Crystal, Symmetry, Case, Functional, Calculated minimum direct band gap [eV], experimental value
orthorhombic ZnSiN₂(100) surface, Pna2₁, d_slab = 5.2 Å, AM05, 2.656, -
Sr₂PdO₃ (strontium palladium oxide), -, "(001) slab, with a thickness of about 13 Å", GGA-PBEsol, 0.454, -
orthorhombic BaH₂(001) surface, -, d_slab = 11.6 Å, PBEsol+D3(BJ), 2.893, -
In5GaSe6, Cm, "sheet, 1 layer", HSE06@PBE, 2.368, -
3R-MoS2, R3m, "sheet, 1 layer", PBE+rVV10L, 1.738, -
diamond cubic Si, Fd-3m, "(001) surface, 21.7 Å film, hydrogen-capped", HSE06@PBE, 1.393, "bulk Si (Fd-3m): smallest direct gap = 3.4 eV (298 K, at Γ)"
WMoTe₄ (tungsten molybdenum telluride), C2/m, -, HSE06@PBE, 1.338, -
HfZrO₄ (hafnium zirconium oxide), Cmmm, "(100)-oriented surface, d_slab = 13.7 Å", HSE06@PBE, 5.666, -
alpha-quartz SiO₂, -, -, GGA-PBE, 6.194, "SiO2 (P42/mnm): optical gap = 8.75 eV (single crystal, 290 K, optical absorption threshold)"
AlIn₂P₂As, Cm, -, PBE0@PBE, 2.312, -
Sn₂GeSeTe₂(112̄0) surface, P3m1, d_slab = 8.7 Å, GGA-PBEsol, 0.644, -
AgTlSe (silver thallium selenide), Pnma, "(010)-oriented surface, d_slab = 4.6 Å", r²SCAN, 1.169, -
Si₂N₂O, -, "(010) slab, ca. 8 Å thick, outermost nitrogen exchanged for arsenic", HSE06@PBE, 1.700, -
Li₃Ga₂AlO₆ (lithium gallium aluminum oxide), C2/m, "(010)-oriented surface, d_slab = 8.6 Å", HSE06@PBE, 4.358, -
YTeF(100) surface, P4/nmm, d_slab = 8.1 Å, PBE0@PBE, 2.850, -
monoclinic AlGaO₃(001) surface, -, d_slab = 16.5 Å, HSE06@PBE, 3.563, "AlGaO3 (alloy, R-3c): band gap = 6.45 eV (film, XPS energy-loss onset)"